Calculated properties

crystal; symmetry; functional; shear modulus [GPa]; Young's modulus [GPa]; Poisson ratio; density [g/cm³]; hydrostatic bulk modulus [GPa]; universal anisotropy index; experimental value
AlZn3Mg2; #166; r2SCAN; 28.8; 76.2; 0.32; 4.52; 71.5; 0.28; -
SnLa8Ge5; #82; r2SCAN; 29.4; 74.0; 0.26; 6.22; 50.5; 0.21; -
C10H15NO2S; P21; r²SCAN+rVV10; 5.5; 14.1; 0.29; 1.41; 11.1; 1.4; -
Cu2Mn2Sr3Sb4; #164; r²SCAN+rVV10; 33.9; 83.4; 0.23; 5.61; 50.8; 0.17; -
Mn2VB4; #71; r2SCAN; 221; 516; 0.16; 5.94; 255; 0.08; -
C14H18Br2I2N2; #2; r²SCAN+rVV10; 4.9; 12.6; 0.29; 2.32; 8.6; 11; -
Al2BaSi2; #139; r2SCAN; 24.6; 63.2; 0.29; 3.57; 44.7; 1.8; -
NiMnSc2O6; P21/c; r²SCAN+U; 94.8; 246; 0.30; 5.05; 195; 0.35; -
BaRh2In2; C2/m; r2SCAN; 25.7; 67.3; 0.31; 7.80; 54.6; 0.92; -
Mn3SnP6O24; #1; r²SCAN+U; 50.7; 121; 0.20; 3.36; 66.3; 0.78; -
Zn2Mg3Ca4; #12; r2SCAN; 10.1; 26.8; 0.32; 2.35; 23.0; 13; -
Ba2Ga7Sn; P-4m2; r2SCAN; 31.6; 78.7; 0.25; 6.21; 51.5; 1.1; -
Na2Cu(CO3)2·3H2O; P21/c; r²SCAN+rVV10; 13.9; 37.1; 0.34; 2.41; 37.6; 0.90; density = 2.27 g/cm³ (chalconatronite)
Sn4Pd; #68; r2SCAN; 26.2; 69.1; 0.32; 8.00; 64.2; 0.24; bulk modulus = 89 GPa (powder)
NdMo6S8; R-3; r2SCAN; 48.4; 124; 0.28; 5.82; 87.9; 0.77; -
InRhZr; #189; r2SCAN; 28.7; 80.3; 0.40; 9.09; 120; 6.7; -